Benchmark for SrTeO3 (C2/c)

### Volume
| source | value | notes |
|---|---|---|
| lab | 18.33 Å³/atom | diffraction |
| r2SCANh | 18.86 Å³/atom | calculated |